Simulation summary

rock-salt bismuth monoselenide by LAK → mean atomic volume 30.8 A^3/atom [observed: volume 26.87 Å³/atom (diffraction)]
Hf3TiS4Se4 (P3m1) by PBE+D3(BJ) → mean atomic volume 22.1 A^3/atom
ordered Cd$_{0.5}$Zn$_{0.5}$O (P3m1, no. 156), +2.25% biaxial strain parallel to (0001) by PBE → mean atomic volume 14.8 A^3/atom
Co4GeSi3 (R3), -1.5% biaxial strain in the (0001) plane by PBE → unit-cell parameter a 6.241 angstrom, length of lattice vector c 7.915 angstrom, density 7.327 g/cm³, average nearest-neighbour interatomic distance 2.322 angstrom, shortest Si–X distance (X in the first shell) 2.308 angstrom, longest center-to-vertex distance in the Si coordination polyhedron 2.831 angstrom
ScSn$_2$TaO$_6$ (Pmm2, no. 25) by SevenNet-0 (machine-learned potential) → formation energy -2.35 eV atom⁻¹
GeSiCSn (R3m, no. 160) by PBE → mean atomic volume 19.1 A^3/atom
ordered Sn$_{0.5}$Ge$_{0.5}$Se, two-dimensional crystal by r2SCAN (remark: doubtful: it relaxed to a cell whose proportions differ from the given one's by over 8%) → ionization potential (IP) 5.18 eV
alpha-dilithium oxide, +1% biaxial strain parallel to (111) by HSE06@PBE → computed energy band gap 6.61 eV [observed: unstrained Li2O (Fm-3m): band gap 8.0 eV (single crystal)]
monoclinic NaVP₂S₇ (C2, monoclinic) by HSE06 → computed energy band gap 2.39 eV
NbRu (P4/mmm, no. 123) by PBE → density of states within about 0.2 eV of the Fermi energy 1.178 states/eV per atom, average band velocity magnitude at E$_F$ 4.610 10⁵ m/s
10H-ZnS (P63mc), at 4.5 GPa by PBE → electron effective mass m* 0.18 m_e [observed: ZnS (phase not stated) at ambient pressure: electron mass 0.28 m_e (300 K)]
ZrTa$_2$Mo$_3$C$_6$ (P2/m, no. 10), +0.8% biaxial strain parallel to (001) by PBEsol → longest center-to-vertex distance in the C coordination polyhedron 2.287 angstrom, strain along the (001) plane normal -0.618 %